Task: estimate the DFT-r2SCAN result for Fe8Co7Ni (R3m, #160).
Answer: mass per unit volume 8.38 g/cm³, energy relative to competing phases 48 meV per atom, cohesion energy 4.85 eV/atom and electronic DOS g(EF) 0.28 per eV per atom

Task: estimate the anisotropic Eliashberg theory in r²SCAN result for β1-Cu3Al (Fm-3m).
Answer: superconducting transition temperature from anisotropic Eliashberg theory in r2SCAN, including any correction for spin-orbit coupling 0.0 K

Q: What does HSEsol give for Ba3SiO (P63/m)?
A: The theoretical bandgap is 1.04 eV.
When Ba3SiO (orthorhombic inverse perovskite, Pnma) is measured, the band gap is 0.62 eV (ceramic, 300 K, diffuse reflectance).

Task: estimate the DFT-PBEsol result for HfZrOsPdSb2 (R3m, #160).
Answer: ΔEf -0.68 eV/atom

Task: estimate the DFT-r2SCAN result for In(TeO3)Br (Pmn21).
Answer: mass per unit volume 4.67 g/cm³, energy relative to competing phases 12 meV per atom and cohesion energy 3.72 eV/atom

Task: estimate the DFT-r2SCAN result for Fr2CsH3 (P-3m1, #164).
Answer: theoretical bandgap 2.98 eV

Task: estimate the Slack's formula on r²SCAN+U's elastic constants result for Mg4NiO5 (P63/mmc, #194).
Answer: phonon thermal conductivity at T = 300 K (Slack model) 16.3 W/m·K

Q: What does DFT-r2SCAN give for a (11-23)-oriented surface of Sc2WB6 (R-3m, #166)?
A: The surface energy per unit area is 2.86 J m-2.